When Pt3In7 (Im-3m, No. 229) is calculated with PET-OMAD-S (machine-learned potential), the volume is 21.1 Å³/atom. Experiment gives it a volume of 20.95 Å³/atom (293 K, diffraction).